First-principles data

With HSE06@PBE, we obtain for tetragonal ordered Hf$_{0.5}$Zr$_{0.5}$O$_2$ (I4$_1$/a) (+1% strain applied along the [001] axis) a computed energy gap of 6.30 eV.
Calculations on orthorhombic Au1 Cu2 Rh1 Zn4 (Pmmm) with SevenNet-l3i5 (machine-learned potential) (remark: without LO-TO splitting) yield a maximum zone-center phonon frequency (no LO-TO splitting) of 205 cm⁻¹.
Calculations on tetragonal C1 Hf2 N2 Zr1 (I4/mmm) (-2.4% (001) biaxial strain, out-of-plane dimension fixed) with DFT (PBE) yield a density of states within about 0.2 eV of the Fermi energy of 0.230 states/eV per atom, an E$_{strain}$ of 31.70 meV per atom and a mean in-plane normal stress in the tension-positive convention of -18.24 GPa.
With r2SCAN meta-GGA, we obtain for monoclinic ordered PdSe$_{1.5}$S$_{0.5}$ (Pc) (under an applied pressure of 3 GPa) a density of states within about 0.4 eV of the Fermi energy of 0.540 states/eV per atom.
Calculations on orthorhombic Ag1 Cl5 Na4 (Immm) with DFT (PBEsol) yield a distance from chlorine to the furthest atom in its first coordination sphere of 2.811 Å.
With DFT (PBEsol), we obtain for trigonal Ga1 N6 Sc5 (P$\bar{3}$m1) a frequency of the lowest Γ-point optical mode (negative values denote imaginary frequencies) of 93.80 cm⁻¹.
Calculations on trigonal Co1 Rh1 (P$\bar{3}$m1) with PW91 yield a net magnetization of 0.88 μB/atom.
With r2SCAN meta-GGA, we obtain for orthorhombic Hf1 Nb1 O8 Ti2 (Cmm2) a density of states within about 0.4 eV of the Fermi energy of 0.297 states/eV per atom, a spin polarization around the Fermi energy of 69.84 % and a maximum local spin moment of 0.404 Bohr magnetons.
Experimentally, CeO2 (fcc, Fm-3m) at ambient pressure has a density of 7.2 g/cm³. Experimentally, CeO2 (fluorite, Fm-3m) at ambient pressure has a = 5.41 Å (X-ray diffraction). With DFT (PBEsol), we obtain for fluorite CeO2 (Fm-3m) (at 16 GPa) a cell length a of 5.278 Å, a ρ of 7.773 g/cm³, a nearest-neighbor distance averaged over all atoms of 2.286 Å and a mean distance d$_{avg}$ of the 8 nearest atoms from the Ce site of 2.286 Å.
Calculations on tetragonal Co2 Si2 Zr1 (I4/mmm) (-1.5% strain applied along the [110] axis) with SevenNet-0 (machine-learned potential) yield a frequency of the lowest Γ-point optical mode (negative values denote imaginary frequencies) of 130.8 cm⁻¹.
With DFT (PBEsol), we obtain for HfZrSn2S8 (C2/m) (remark: doubtful: the gap is so narrow that the bands may be inverted) a m$_h$* (harmonic average over directions) of 0.639 m_0.
With DFT-LDA, we obtain for PtCuAl2 (P4/mmm) a ΔH$_f$ of -0.61 eV per atom.
With DFT (PBE), we obtain for orthorhombic ordered PbS$_{0.25}$Se$_{0.25}$Te$_{0.5}$ (Pmm2) (+1.6% (001) biaxial strain, out-of-plane dimension fixed) a m$_h$* (harmonic average over directions) of 0.139 m_0, an E$_{strain}$ of 4.800 meV per atom and a mean in-plane normal stress in the tension-positive convention of 1.442 GPa.
Calculations on monoclinic Al2 Ge1 O7 Si1 (Cm) with DFT (PBE) yield an electron band mass of 0.45 m_0.
With DFT (PBE), we obtain for Li2TaNbO6 (R-3) (-3% uniaxial strain along [11-20]) a cell volume per atom of 10.7 Å³/atom.
With PBE+D3(BJ), we obtain for 1T-HfSe2 (P-3m1) a G$_{VRH}$ of 27.19 GPa, an E$_{VRH}$ of 65.46 GPa, an elastic tensor component C$_{11}$ of 120.3 GPa, an elastic tensor component C$_{12}$ of 23.59 GPa and an elastic tensor component C$_{13}$ of 8.96 GPa.
Calculations on Ba2ZrTiO6 (Fm-3m) (+1.5% biaxial strain in the (001) plane) with SCAN (remark: doubtful) yield a m$_h$* (harmonic average over directions) of 1.270 m_0.
Calculations on rhombohedral Al1 B6 P7 (R3m) with PET-MAD-S 1.6 (machine-learned potential) yield a B$_0$ of 150 GPa.
Calculations on ZrWO5 (Pm) (-1% biaxial strain in the (001) plane) with DFT (PBEsol) yield a computed energy gap of 0.63 eV.
When SrZrO3 (orthorhombic perovskite, Pnma) is measured, the formation enthalpy is -1768 kJ/mol (powder, 298.15 K, emf third-law analysis combined with binary oxide data). With r2SCAN+rVV10, we obtain for tetragonal SrZrO$_3$ (remark: doubtful: it includes the strain energy of another functional's geometry) a ΔH$_f$ of -3.69 eV per atom.
Calculations on trigonal N1 Nb1 V1 (P3m1) with r2SCAN meta-GGA (remark: doubtful: it includes the strain energy of another functional's geometry) yield a ΔH$_f$ of -0.95 eV per atom.
Measurements on SnTe (Fm-3m) find a volume of 31.45 Å³/atom (diffraction). With r2SCAN+rVV10, we obtain for rock-salt SnTe (Fm-3m) a cell volume per atom of 31.7 Å³/atom.
With MACE-MPA-0 (machine-learned potential), we obtain for Mn3Ni2Si (Fd-3m) (+1% biaxial strain in the (001) plane) a cell volume per atom of 12.7 Å³/atom.
Calculations on tetragonal ordered Ti$_{0.5}$Zr$_{0.5}$C (P4/mmm) (constrained to the TiTaC$_2$ lattice) with SevenNet-0 (machine-learned potential) yield a B$_0$ of 306 GPa.